Computed values

anisotropic Eliashberg theory in PBEsol run on C₄MoSc₂Ta (space group #166) finished: anisotropic Eliashberg T_c = 11.9 K
r²SCAN+rVV10 run on Be₂Cl₆Ra (space group #5) finished: total magnetic moment per atom = 0.0 μB per atom
r²SCAN+rVV10 run on Cl₂CsTl (space group #225) (remark: without LO-TO splitting) finished: highest optical phonon frequency at Γ = 137 cm-1
r2SCAN run on Rh2CdIn (space group R-3m) finished: total magnetic moment per atom = 0.0 μB per atom
r²SCAN+rVV10 run on Ag₂Br₆Sn (space group #8) finished: V/N = 28 Å³/atom
r²SCAN+rVV10 run on AsKSr (space group #62) finished: V/N = 33 Å³/atom
r²SCAN's bands with HSE06's correction to the gap (with spin-orbit coupling) run on AuKTe (space group #63), temperature: 600, doping: 20 finished: computed band gap with SOC (negative for band overlap) = 1.23 eV
rev-vdW-DF2 run on Bi2Te3-type indium(III) telluride finished: V/N = 31 Å³/atom [lab value: In2Te3 (F-43m): volume = 35.18 Å³/atom (diffraction)]
PBEsol run on AuTi₂ (space group #139) finished: ρ = 9.77 g/cm^3, DOS at the Fermi level = 0.41 per eV per atom
r²SCAN+rVV10 run on Ba₂Hg (space group #139) finished: solar absorption efficiency of a flat surface = 42 %, Q_LSP (−ε′/ε″) at 555 nm = 0.58, R at 555 nm = 54 %, T_vis (daylight, 10 nm thick film) = 46 %, absolute reflectance anisotropy between polarizations at 555 nm = 13 points, second-largest principal plasma energy ħω_p as a fraction of the largest = 1
r2SCAN run on NaLaO₂ (sodium lanthanum oxide) (space group #141) finished: ρ = 4.90 g/cm^3, formation energy with respect to competing phases = -68 meV per atom, energy of cohesion = 5.56 eV per atom
r2SCAN run on Ge₂Pd₂Th (space group #129) finished: ω_log (r2SCAN) = 10.3 meV, λ_L (clean limit, r2SCAN) = 55 nm, clean-limit coherence length (r2SCAN) = 1246 nm, λ⟨ω²⟩ (r2SCAN) = 79 meV²
r²SCAN+rVV10 run on Pd₃Se (space group #121) finished: heat of formation = -0.2 eV per atom
r2SCAN run on GaRhO3 (space group P63/mmc) finished: Debye sound velocity = 4.32 km/s, maximum sound velocity over all directions = 7.70 km/s, min. single-crystal sound speed (all directions) = 3.72 km/s, polycrystalline specific acoustic impedance ρv_L = 51.3 MRayl, minimum lattice thermal conductivity at 300 K (Cahill model) = 1.37 W/(m·K)
r²SCAN+rVV10 run on BF₃O₃Sn₃ (space group #146) finished: ρ = 5.03 g/cm^3, formation energy with respect to competing phases = 135 meV per atom, energy of cohesion = 4.85 eV per atom
r2SCAN run on CGeY₃ (space group #221) finished: V/N = 22 Å³/atom